Simulation summary

SrGe$_{4}$Se$_{2}$S$_{3}$ [No. 71] by HISS => theoretical smallest direct gap 1.249 eV
MgLaNO [No. 26] by HSE06 hybrid DFT => theoretical smallest direct gap 2.189 eV
HfOTe [No. 129] by HSE06 hybrid DFT => theoretical smallest direct gap 1.949 eV
MgAl$_{2}$TiO$_{6}$ [No. 146], -3.6% uniaxial strain along [0001] by mBJ => theoretical smallest direct gap 4.507 eV
Zn$_{2}$Mg$_{3}$Te$_{5}$ [No. 119] by MGGAC => theoretical smallest direct gap 3.036 eV
MgCdSn$_{2}$As$_{4}$ [No. 82] by r2SCANh => theoretical smallest direct gap 0.914 eV
GeC [No. 136], on the lattice of SiC by DFT (PBEsol) => theoretical smallest direct gap 2.430 eV
Cs$_{2}$SnCl$_{3}$I [No. 107] by DFT-LDA => theoretical smallest direct gap 1.444 eV
SnPbGe$_{2}$Si$_{8}$ [No. 1], +1.2% biaxial strain in the (010) plane by MN15 => theoretical smallest direct gap 2.124 eV
AgMgInS$_{3}$ [No. 8] by r2SCAN meta-GGA => theoretical smallest direct gap 1.151 eV
GaAl$_{3}$N$_{2}$P$_{2}$ [No. 156], +1.5% biaxial strain in the (0001) plane by HSE12s => theoretical smallest direct gap 0.208 eV
PtSSe [No. 12], +2.4% biaxial strain in the (100) plane, other dimensions held by HSE06+D3(BJ) => theoretical smallest direct gap 1.439 eV, ΔE vs. the undeformed cell 16.45 meV per atom, average of the two in-plane principal stresses (tension taken as positive) 5.271 GPa
InGa3P3As [R3m], -1.5% biaxial strain in the (0001) plane by DFT (PBEsol) => theoretical smallest direct gap 0.325 eV
Ga$_{3}$PAsSb [No. 8], on the lattice of Al3PAsSb by HSE06 hybrid DFT => theoretical smallest direct gap 1.089 eV
TiO$_{2}$ [No. 12] by r2SCAN+rVV10+SOC => theoretical smallest direct gap 3.090 eV [experiment: TiO2 (anatase, I41/amd): smallest direct gap = 3.5 eV]
HgZn$_{4}$Te$_{5}$ [No. 160] by vdW-DF-C09 => theoretical smallest direct gap 0.635 eV
Cs$_{2}$AgRhH$_{6}$ [No. 164] by GW (G0W0 from HSE06) => theoretical smallest direct gap 4.842 eV
MgO$_{2}$ [No. 71] by MS2 => theoretical smallest direct gap 3.612 eV [experiment: MgO2 (Pa-3): optical gap = 4.41 eV (nanostructure, UV-Vis absorption)]
BeMg3Te4 [Cm], -1.5% uniaxial strain along [010] by DFT (PBEsol) => theoretical smallest direct gap 2.168 eV
Cd$_{3}$HgS$_{2}$Te$_{2}$ [No. 156], +1% uniaxial strain along [0001] by HSE06 hybrid DFT => theoretical smallest direct gap 0.181 eV
SrGeAs2O8 [C2/m], on the lattice of SrGeP2O8 by CAM-B3LYP => theoretical smallest direct gap 8.653 eV
YAgSeTe [R-3m] by HSE06 hybrid DFT => theoretical smallest direct gap 2.573 eV, m$_{h}$* (harmonic average over directions) 0.707 m_e
GeBi$_{2}$Se$_{4}$ [No. 166], at 1.5 GPa by DSH => theoretical smallest direct gap 0.649 eV
Al$_{5}$P$_{2}$As$_{3}$ [No. 119], on the lattice of Ga5P2As3 by HSE06 hybrid DFT => theoretical smallest direct gap 2.259 eV
SrCu$_{2}$SiS$_{4}$ [No. 121], +3.6% biaxial strain in the (001) plane, other dimensions held by HSE06 hybrid DFT => theoretical smallest direct gap 2.627 eV, ΔE vs. the undeformed cell 24.31 meV per atom, average of the two in-plane principal stresses (tension taken as positive) 4.911 GPa [experiment: unstrained SrCu2SiS4 (P31): smallest direct gap = 3.4 eV (powder, diffuse reflectance)]
AgCuZnGeTe$_{4}$ [No. 82], +1.5% biaxial strain in the (001) plane by HSE12s (remark: doubtful) => theoretical smallest direct gap 0.501 eV
InAlP$_{2}$ [No. 25] by r2SCAN meta-GGA => theoretical smallest direct gap 1.800 eV [experiment: Al0.5In0.5P (alloy, F-43m): smallest direct gap = 2.69 eV (film, 5 K)]
AlB$_{4}$N$_{5}$ [No. 119], at 10 GPa by r2SCAN50 => theoretical smallest direct gap 8.180 eV
K$_{2}$Zn$_{2}$PAs [No. 187] by M06-SX => theoretical smallest direct gap 1.320 eV
BaMg$_{2}$S$_{3}$ [No. 164] by DD-PBE0 => theoretical smallest direct gap 3.245 eV
InGaAlP$_{3}$ [No. 156] by MS2 => theoretical smallest direct gap 1.593 eV
AlB$_{2}$N$_{3}$ [No. 44] by HSE06 hybrid DFT => theoretical smallest direct gap 4.757 eV